First-principles data

crystal & symmetry & system & theory & remark & result & experiment \\
\hline
Mn$_{4}$TaNbO$_{9}$ (manganese tantalum niobium oxide) & P3c1, #158 & - & PBEsol & doubtful & average electron effective mass 2.85 m_0 & - \\
LiSb3O4Br2 & Amm2 & - & SevenNet-l3i5+D3(BJ) (machine-learned potential) & - & compression modulus 55 GPa & - \\
TaNbC$_{2}$ (tantalum niobium carbide) & Pm, #6 & - & r2SCAN & - & average volume per atom 11.2 Å3/atom & - \\
Cu$_{4}$Ag$_{2}$Al$_{9}$ intermetallic & P-1, #2 & - & PET-MAD-S 1.6 (machine-learned potential) & - & lowest zone-center optical phonon frequency (negative if imaginary) 73.41 1/cm & - \\
MoCrIr$_{6}$ intermetallic & P4/mmm, #123 & [100] axis strained uniaxially by -4.5% & PET-OMat-S (machine-learned potential) & - & E$_{strain}$ 54.08 meV/atom; uniaxial stress σ (positive in tension) -28.58 GPa & - \\
Cu2SnSiP4 & I-4 & - & r2SCAN & - & elastic modulus C$_{33}$ 123.7 GPa; elastic modulus C$_{44}$ 34.96 GPa; polycrystalline Poisson's ratio ν (Hill average) 0.377 & - \\
In$_{3}$AsSb$_{2}$ & Cm, #8 & [010] axis strained uniaxially by -0.8% & PBEsol & - & a 6.576 Å; cell parameter along the b axis 5.654 Å; lattice parameter c 8.421 Å; density 7.269 g/cm3; average nearest-neighbour interatomic distance 2.889 Å; minimum first-shell coordination distance d$_{min}$ of In 2.809 Å & - \\
HfMo2Mn & F-43m & - & PBEsol & - & average volume per atom 15.1 Å3/atom & - \\
Fe$_{5}$Ni$_{4}$Si$_{3}$ (iron nickel silicide) & Imm2, #44 & - & PBEsol & - & density of states within about 0.4 eV of the Fermi energy 0.872 states/eV per atom; degree of spin polarisation around E$_{F}$ -44.99 %; largest local magnetic moment (spin contribution) 2.581 μB & - \\
GdCoIn5 & P4/mmm & - & PBEsol & - & average volume per atom 21.6 Å3/atom & - \\
C$_{10}$H$_{6}$O$_{6}$ & C2/c, #15 & - & HSE06+D3 & - & average volume per atom 10.1 Å3/atom & volume = 10.47 Å³/atom (296 K, diffraction) \\
MnPd$_{3}$Ag$_{4}$ intermetallic & Immm, #71 & spin-unpolarized & MS1 & doubtful: it includes the strain energy of another functional's geometry & energy referenced to the solution from a ferromagnetic initial guess 2956 meV per Mn atom & - \\
Cd3SnS3Se & P4/mmm & on the lattice of Cd3ZnS3Se & HSE06 & - & calculated VBM–CBM gap 0.00 eV & - \\
CaRh3Ga2 & P6/mmm & - & r²SCAN+SOC & - & formation energy -0.70 eV per atom & - \\
Ba4CuAuAs2 & P4/mmm & - & rSCAN & - & average volume per atom 31.4 Å3/atom & - \\
tetragonal TiRh & - & (001) in-plane biaxial strain of +2% & GW (G0W0 from PBEsol) & - & calculated VBM–CBM gap 0.00 eV & unstrained TiRh (phase not stated): band gap = 0 eV (a metal, no gap) \\
Ru$_{2}$VO$_{6}$ (ruthenium vanadium oxide) & P4$_{2}$/mnm, #136 & - & r2SCAN & - & density 6.351 g/cm3; average nearest-neighbour interatomic distance 1.903 Å; a 4.595 Å; lattice parameter c 8.645 Å; mean bond length between the Ru site and its 6 nearest neighbours 1.974 Å & - \\
Ca$_{6}$W$_{2}$N$_{6}$O & R-3, #148 & - & DD-r²SCANH & - & calculated VBM–CBM gap 2.52 eV & - \\
Lu4CS3 & Cmmm & - & BLYP & doubtful: it includes the strain energy of another functional's geometry & formation energy -1.73 eV per atom & - \\
Zr$_{6}$GaP$_{2}$ (zirconium gallium phosphide) & P-62m, #189 & - & LDA+SOC & - & calculated VBM–CBM gap 0.00 eV & - \\
Cs$_{2}$FeF$_{6}$ (cesium iron fluoride) & P-3m1, #164 & FM spin arrangement & PBEsol & - & average volume per atom 17.9 Å3/atom & - \\
SnSbTe3 & R-3 & - & HSE06+D3(BJ) & doubtful: it includes the strain energy of another functional's geometry & formation energy -0.08 eV per atom & - \\
UPt$_{2}$In intermetallic & I4/mmm, #139 & - & OFR2 & - & magnetic moment 0.00 μ_B/atom & - \\
C$_{13}$H$_{17}$F$_{2}$N$_{5}$O$_{2}$Pt & P-1, #2 & - & rVV10 & - & compression modulus 14 GPa & - \\